With PET-OMat-S (machine-learned potential), we obtain for Si2Sn [I-4m2, No. 119] (+2% biaxial strain in the (001) plane, other dimensions held) an energy relative to the unstrained cell of 8.744 meV/atom and a mean in-plane stress, positive in tension of 2.671 GPa. With PBEsol+SOC, we obtain for CoPtRuW [Pmmm, No. 47] a net moment of 0.12 μB per atom. Calculations on Al3Ga3P4Sb2 [Pmm2, No. 25] with PBEsol (remark: doubtful) yield a mean electron mass of 0.31 electron masses. Calculations on B4Co2Ta [Immm, No. 71] with PET-OMat-S (machine-learned potential) yield a lowest optical phonon at the zone centre (negative if imaginary) of 160.0 cm⁻¹. Calculations on HfHgTi [P4/nmm, No. 129] with PBEsol yield a lowest optical phonon at the zone centre (negative if imaginary) of 64.04 cm⁻¹. With r²SCAN, we obtain for Cu2GeHgSSe2Te [P1, No. 1] (remark: without LO-TO splitting) a top optical phonon of 324 cm⁻¹. With HSE06, we obtain for Ag2Ga2SSe3 [C2] (+1.6% biaxial strain in the (001) plane) a lowest optical phonon at the zone centre (negative if imaginary) of 33.21 cm⁻¹. With r²SCAN, we obtain for Pd2InGaSn2 [P-4m2] a volume of 21.1 Å³ per atom. With r²SCAN, we obtain for CCuIrY2 [P4/mmm, No. 123] a resistivity times mean free path, ρλ (along c) of 17.91 10⁻¹⁶ Ω m². Calculations on AlTi5 [Cmmm, No. 65] with r²SCAN yield a density of states within about 0.2 eV of the Fermi level of 1.183 states/eV per atom. With HSE06, we obtain for MoNb2TaW2 [Cmmm, No. 65] a lowest optical phonon at the zone centre (negative if imaginary) of 62.46 cm⁻¹. With HSE06, we obtain for hexagonal La2O3 [P-3m1] (+2.4% shear strain between [0001] and [11-20]) a calculated smallest direct gap of 5.402 eV. When La2O3 (C-form, Ia-3) is measured, the optical gap is 5.6 eV (film, onset of strong absorption, UV absorption edge). Calculations on K2ScTe4Y [P2/m, No. 10] with TASK yield a hole mass (harmonic mean over directions) of 0.391 m_e. Calculations on Sr2AgCuS4 [C2/m] with PBEsol yield a volume of 23.1 Å³ per atom. Calculations on MoW2 [Cmcm, No. 63] with EAM (force field) yield a lowest optical phonon at the zone centre (negative if imaginary) of 117.7 cm⁻¹. With HSE06, we obtain for SbSrTi [I4/mmm, No. 139] (+0.5% biaxial strain in the (110) plane) (remark: without LO-TO splitting) a top optical phonon of 229 cm⁻¹. With AM05, we obtain for Co3CuPt2 [P2/m, No. 10] (remark: doubtful: it includes the strain energy of another functional's geometry) an energy of formation of 0.01 eV per atom. Calculations on NbCo4Ag [F-43m] with PBEsol yield a bulk modulus of 213 GPa. With optB86b-vdW, we obtain for BaSrF2 [R-3m] (+3% biaxial strain in the (0001) plane, other dimensions held) a density of states within about 0.2 eV of the Fermi level of 0.271 states/eV per atom, a mean Fermi velocity of 2.652 10⁵ m/s, an energy relative to the unstrained cell of 11.56 meV/atom and a mean in-plane stress, positive in tension of 2.240 GPa. With MACE-MPA-0 (machine-learned potential), we obtain for S5SeTeZn7 [R3m, No. 160] a lowest optical phonon at the zone centre (negative if imaginary) of -63.98 cm⁻¹. Calculations on ordered AgIn0.5Ga0.5Se0.5Te1.5 [P1, No. 1] (at 6 GPa) with r²SCAN (remark: without LO-TO splitting) yield a top optical phonon of 262 cm⁻¹. Calculations on Pt2SiTi3 [P4/mmm, No. 123] (on the lattice of Ti3Pt2Ga) with PET-OMat-S (machine-learned potential) yield a lowest optical phonon at the zone centre (negative if imaginary) of 57.16 cm⁻¹. Calculations on Al7As2Sb5 [R3m] with PBEsol yield a hole mass (harmonic mean over directions) of 0.207 m_e, a shear modulus (Hill average) of 30.97 GPa, a Young's modulus (Hill average) of 78.74 GPa, an elastic constant C11 of 103.3 GPa and an elastic constant C12 of 36.02 GPa. With PBEsol, we obtain for Ge2STe [Cm] a shortest distance from Ge to its first shell of neighbours of 2.491 Å and a longest distance from Ge to its first shell of neighbours of 3.124 Å. With HSE06, we obtain for K3GeSe3 [C2/m] (-3.6% biaxial strain in the (010) plane, other dimensions held) a calculated band gap of 2.93 eV. Calculations on Cl6Rb2Zr [R-3, No. 148] (+3.6% biaxial strain in the (11-20) plane) with r2SCAN+D3(BJ) yield a volume of 30.0 Å³ per atom. When unstrained Cl6Rb2Zr (Fm-3m) is measured, the volume is 29.29 Å³/atom (diffraction). Calculations on BiAsSe3 [R3m] (at 3 GPa) with PET-OMat-S+D3(BJ) (machine-learned potential) yield a volume of 23.9 Å³ per atom. With PET-OMat-S+D3(BJ) (machine-learned potential), we obtain for Mg3NBi [Pm-3m] (remark: without LO-TO splitting) a top optical phonon of 439 cm⁻¹. Calculations on Ag2MgSe4Si [I-42m, No. 121] with HSE06 yield a calculated band gap of 1.78 eV. With HSE06, we obtain for Fr3CsBr4F4 [Amm2] a calculated smallest direct gap of 4.028 eV. Calculations on ordered Sc0.75In0.25N [Cmmm, No. 65] (+3% biaxial strain in the (001) plane) with PBEsol yield a volume of 12.0 Å³ per atom. Calculations on Ga8Ni3Pd [Pm-3m, No. 221] with MS-PBEl (remark: doubtful) yield a density of states within about 0.4 eV of the Fermi level of 0.353 states/eV per atom.